[r²SCAN] cubic Mn-Rh-Ir-Ga compound MnRh3IrGa3 in Fd-3m, No. 227: formation energy = -0.7 eV per atom
[r²SCAN] tetragonal NaSc5N5 (sodium scandium nitride) in P4/mmm, No. 123: formation energy = -1.8 eV per atom
[r2SCAN+U] Y2Cu2O5 in Pna21: formation energy = -2.5 eV per atom; vs experiment: formation enthalpy -2210 kJ/mol (powder, 298.15 K)
[r²SCAN] tetragonal Ti4N5 (titanium nitride) in I4/m, No. 87: formation energy = -1.7 eV per atom
[r²SCAN] tetragonal Sc5Se4S in I4/m, No. 87: formation energy = -1.9 eV per atom
[r²SCAN] monoclinic LiRuO2 (lithium ruthenium oxide) in C2/m, No. 12: formation energy = -1.4 eV per atom
[r²SCAN] MgHgO2 in P63/mmc: formation energy = -1.7 eV per atom
[r²SCAN] orthorhombic BaSrGeO4 in Pnma, No. 62: formation energy = -2.7 eV per atom
[r2SCANh] orthorhombic Cs2SiSb2 in Ibam, No. 72: formation energy = -0.5 eV per atom
[r2SCAN+rVV10] trigonal GaGe2Te in P-3m1, No. 164: formation energy = -0.2 eV per atom
[r²SCAN] rhombohedral Li3Ti3Ta5Ir8Si8 in R3m, No. 160: formation energy = -0.9 eV per atom
[r²SCAN] orthorhombic Mo2GaN (molybdenum gallium nitride) in Cmcm, No. 63: formation energy = -0.2 eV per atom
[r2SCANh] Bi2CdGeO6 in Pc: formation energy = -1.4 eV per atom
[r²SCAN] tetragonal Cu6SbAsS8 in P-42m, No. 111: formation energy = -0.3 eV per atom
[r²SCAN] monoclinic SrTaF7 (strontium tantalum fluoride) in P2_1/m, No. 11: formation energy = -3.8 eV per atom
[HSE06+D3] orthorhombic InI (indium iodide) in Cmcm, No. 63: formation energy = -0.5 eV per atom; vs experiment: formation enthalpy -116.3 kJ/mol (298 K)
[r²SCAN] tetragonal Ba2HfSe4 (barium hafnium selenide) in P4_2/ncm, No. 138: formation energy = -2.0 eV per atom
[HSE06] monoclinic KTaMoO6 (potassium tantalum molybdenum oxide) in P2, No. 3: formation energy = -2.4 eV per atom
[r²SCAN] trigonal Zn2Hf4N3 (zinc hafnium nitride) in P-3m1, No. 164: formation energy = -1.3 eV per atom
[r²SCAN] tetragonal HfTaSi (hafnium tantalum silicide) in I4/mmm, No. 139: formation energy = -0.7 eV per atom
[revTPSS] cubic HfTi7N8 (hafnium titanium nitride) in Fm-3m, No. 225: formation energy = -1.8 eV per atom
[r²SCAN] orthorhombic Ca4Be3Au2N4 (calcium beryllium gold nitride) in Amm2, No. 38: formation energy = -0.9 eV per atom
[HSE06] monoclinic Ta3SbO9 in P2_1/m, No. 11: formation energy = -2.6 eV per atom
[SCAN] LuAP (LuAlO3): formation energy = -3.6 eV per atom
[PBEsol] orthorhombic BaSrCa5Bi2SiO6 in Cmcm, No. 63: formation energy = -2.4 eV per atom
[r²SCAN] alpha-ZnP2 in P43212: formation energy = -0.3 eV per atom; vs experiment: formation enthalpy -101.7 kJ/mol (tetragonal, 298 K)
[r2SCAN+rVV10] Na2PtTe3 in C2/m: formation energy = -0.7 eV per atom
[r2SCAN+rVV10] chalcopyrite CdGeAs2: formation energy = -0.1 eV per atom; vs experiment: formation enthalpy -64.8 kJ/mol, or -0.168 eV/atom
[r²SCAN] tetragonal BaMoO4: formation energy = -2.8 eV per atom; vs experiment: formation enthalpy -368.5 kcal/mol, or -2.663 eV/atom (298 K)
[r²SCAN] monoclinic SnHPO3 in C2/m, No. 12: formation energy = -1.6 eV per atom
[r²SCAN] tetragonal Hf-Os-Bi compound Hf2OsBi in P4/mmm, No. 123: formation energy = -0.3 eV per atom
[r²SCAN] orthorhombic Ni-Pt compound NiPt5 in Cmmm, No. 65: formation energy = -0.1 eV per atom